Calculated properties

DyPtBi (F-43m) by MACE-MPA-0 (machine-learned potential) (remark: not the ground state) -> V/N 25 Å³ per atom
rhombohedral Sc<sub>5</sub>Al<sub>3</sub>N<sub>8</sub> (R-3m), -3% [1-100] uniaxial strain by PBEsol -> V/N 10 Å³ per atom
orthorhombic MgZn<sub>4</sub>O<sub>5</sub> (Imm2), +2.4% [010] uniaxial strain by rigid-ion Morse (force field) -> V/N 12 Å³ per atom
orthorhombic Ge<sub>7</sub>Si (Cmm2), +2% (001) biaxial strain by r2SCAN -> V/N 23 Å³ per atom
orthorhombic TiNbO<sub>4</sub> (Pmma) by MACE-MPA-0 (machine-learned potential) -> V/N 19 Å³ per atom
orthorhombic Sc<sub>2</sub>GaAlN<sub>4</sub> (Imm2) by PET-MAD-S 1.6 (machine-learned potential) -> V/N 10 Å³ per atom
rhombohedral Cu<sub>2</sub>TaNbO<sub>6</sub> (R32) by SevenNet-0 (machine-learned potential) -> V/N 11 Å³ per atom
PbGePAs (R3m), at 2 GPa by PBE+D3 -> V/N 28 Å³ per atom
Sn2Si5 (Imma) by GFN1-xTB (tight binding) (remark: doubtful: it relaxed to a cell whose proportions differ from the given one's by over 8%) -> V/N 24 Å³ per atom
hexagonal Fe<sub>7</sub>Ni (P-6m2), -1% [0001] uniaxial strain by EAM (force field) -> V/N 12 Å³ per atom
monoclinic GeSi<sub>3</sub> (P2/m), -0.8% (100) biaxial strain by PBEsol -> V/N 20 Å³ per atom
defect chalcopyrite CdGa<sub>2</sub>Se<sub>4</sub> (I-4), -1% (110) biaxial strain by r2SCAN -> V/N 26 Å³ per atom; vs experimental value: unstrained CdGa2Se4 (I-4): volume 25.28 Å³/atom (diffraction)
rhombohedral Ga<sub>3</sub>Al<sub>2</sub>As<sub>4</sub>Sb (R3m), +1.6% (0001) biaxial strain by PBEsol -> V/N 25 Å³ per atom
Na3V3RhO8 (C2/m) by PBE+U -> V/N 12 Å³ per atom
HfZrSe4 (C2/m), +0.5% biaxial strain in the (100) plane by PBE+D3(BJ) -> V/N 25 Å³ per atom
hexagonal Cs<sub>2</sub>YAsSe (P-6m2), +1.6% [11-20] uniaxial strain by PBEsol -> V/N 43 Å³ per atom
monoclinic InSe (C2/m) by optB86b-vdW -> V/N 26 Å³ per atom
cubic GeSe by r2SCAN -> V/N 22 Å³ per atom; vs experimental value: GeSe (Pnma): volume 22.57 Å³/atom (diffraction)
monoclinic B<sub>6</sub>N<sub>5</sub>P (Cm), -0.8% (001) biaxial strain by rev-vdW-DF2 -> V/N 11 Å³ per atom
cubic MgO (Fm-3m), -1.5% [111] uniaxial strain by PBE -> V/N 10 Å³ per atom; vs experimental value: unstrained MgO (Fm-3m): volume 9.35 Å³/atom (300 K, diffraction)
Nb3MoRu5Co3 (Pmm2), +1% uniaxial strain along [001] by MACE-MPA-0 (machine-learned potential) -> V/N 14 Å³ per atom
tetragonal Zn<sub>2</sub>AsH (P4/mmm) by PBE -> V/N 15 Å³ per atom
manganite (HMnO<sub>2</sub>) by r2SCAN -> V/N 8 Å³ per atom; vs experimental value: volume 8.45 Å³/atom (diffraction)
rock-salt SrO (Fm-3m), under an applied pressure of 20 GPa by PBE+D3 (remark: doubtful) -> V/N 15 Å³ per atom; vs experimental value: SrO (Fm-3m) at ambient pressure: volume 17.01 Å³/atom (diffraction)
hexagonal LiH (P6<sub>3</sub>/mmc) by PBE -> V/N 9 Å³ per atom; vs experimental value: LiH (Fm-3m): volume 8.45 Å³/atom (diffraction)
tetragonal SiO<sub>2</sub> (I4/mmm) by PET-OMat-S (machine-learned potential) -> V/N 18 Å³ per atom; vs experimental value: SiO2 (P3221): volume 12.55 Å³/atom (diffraction)
rhombohedral Al<sub>2</sub>SeS (R3m) by PBE+D3(BJ) -> V/N 23 Å³ per atom
AuCuCl2 (P4/mmm) by PBE (remark: doubtful) -> V/N 26 Å³ per atom
B2AsSb (R3m), -2% uniaxial strain along [0001] by PBE -> V/N 16 Å³ per atom
trigonal BeCd<sub>2</sub>S<sub>2</sub>Se (P3m1) by PBE -> V/N 23 Å³ per atom
orthorhombic TaTi<sub>2</sub>VSi<sub>4</sub> (Pmm2) by PET-MAD-S 1.6 (machine-learned potential) -> V/N 15 Å³ per atom
trigonal HgMgSe<sub>2</sub> (P3m1), 25% unlike-species pairs, P3m1 ordering by PBEsol -> V/N 28 Å³ per atom